{"formula": "Ag3VO4 (silver orthovanadate)", "sg": "C2/c, monoclinic", "xc": "r2SCAN+D3", "unit cell dimension a [angstrom]": 9.873, "b [angstrom]": 4.972, "c-axis lattice parameter [angstrom]": 10.179, "β [degrees]": 115.21, "measured": "a = 10.188, b = 4.975, c = 10.201 Å (single crystal, 153 K, single-crystal X-ray diffraction, on the paper's own axes)"}
{"formula": "MAX-phase Ti2AlN", "xc": "vdW-DF2", "unit cell dimension a [angstrom]": 3.043, "c-axis lattice parameter [angstrom]": 13.742, "measured": "a = 2.999, c = 13.65 Å"}
{"formula": "CsCl-type HoRh", "xc": "vdW-DF2", "unit cell dimension a [angstrom]": 3.493, "measured": "a = 3.388 Å"}
{"formula": "vacancy-ordered double perovskite rubidium hexabromotellurate", "sg": "Fm-3m, cubic", "xc": "revPBE+D3", "unit cell dimension a [angstrom]": 10.841, "measured": "a = 10.713 Å (X-ray diffraction)"}
{"formula": "Ge1 K4 P4 S12", "sg": "C2/c, monoclinic", "xc": "revTPSS", "unit cell dimension a [angstrom]": 12.529, "b [angstrom]": 8.093, "c-axis lattice parameter [angstrom]": 23.564, "β [degrees]": 101.14}
{"formula": "bcc molybdenum", "xc": "SCAN", "unit cell dimension a [angstrom]": 3.144, "measured": "a = 3.147 Å (bcc, 298 K)"}
{"formula": "6H-perovskite Ba3MgSb2O9", "xc": "PBE0", "unit cell dimension a [angstrom]": 5.850, "c-axis lattice parameter [angstrom]": 14.447, "measured": "a = 5.844, c = 14.409 Å (diffraction)"}
{"formula": "La4FeSb2S10", "sg": "Pbcm", "xc": "B3LYP", "unit cell dimension a [angstrom]": 15.372, "b [angstrom]": 7.851, "c-axis lattice parameter [angstrom]": 13.575, "measured": "a = 15.066, b = 7.59, c = 13.341 Å (293 K, diffraction, on the paper's own axes)"}
{"formula": "Ruddlesden–Popper Sr3Ti2O7", "sg": "I4/mmm", "xc": "PBEsol", "unit cell dimension a [angstrom]": 3.886, "c-axis lattice parameter [angstrom]": 20.214, "measured": "a = 3.899, c = 20.31 Å (X-ray and neutron powder diffraction)"}
{"formula": "CsPbI2Br", "sg": "Pnma", "xc": "r2SCAN+rVV10", "unit cell dimension a [angstrom]": 8.960, "b [angstrom]": 11.590, "c-axis lattice parameter [angstrom]": 8.555}
{"formula": "gaspéite (nickel carbonate)", "xc": "PBE+U", "unit cell dimension a [angstrom]": 4.673, "c-axis lattice parameter [angstrom]": 15.021, "measured": "a = 4.598, c = 14.723 Å (diffraction)"}
{"formula": "NdVO4 (neodymium vanadate)", "sg": "I41/amd, tetragonal", "xc": "revPBE+D3", "unit cell dimension a [angstrom]": 7.372, "c-axis lattice parameter [angstrom]": 6.457, "measured": "a = 7.331, c = 6.436 Å (powder)"}
{"formula": "CoP3 (cobalt triphosphide)", "sg": "Im-3, cubic", "xc": "B3LYP", "unit cell dimension a [angstrom]": 7.793, "measured": "a = 7.707 Å"}
{"formula": "Ba1 Mn2 P2", "sg": "I4/mmm, tetragonal", "xc": "SCAN", "unit cell dimension a [angstrom]": 4.017, "c-axis lattice parameter [angstrom]": 13.040, "measured": "a = 4.037, c = 13.061 Å"}
{"formula": "Ba1 Hg1 Se2", "sg": "Pmc21, orthorhombic", "xc": "r2SCAN-L", "unit cell dimension a [angstrom]": 4.410, "b [angstrom]": 15.021, "c-axis lattice parameter [angstrom]": 7.672, "measured": "a = 4.358, b = 14.881, c = 7.59 Å (153 K, diffraction, on the paper's own axes)"}
{"formula": "Bi2 Ca1", "sg": "Cmcm, orthorhombic", "xc": "PBE", "unit cell dimension a [angstrom]": 4.811, "b [angstrom]": 17.138, "c-axis lattice parameter [angstrom]": 4.585, "measured": "a = 4.696, b = 17.081, c = 4.611 Å (orthorhombic ZrSi2 type, 300 K, powder XRD, on the paper's own axes)"}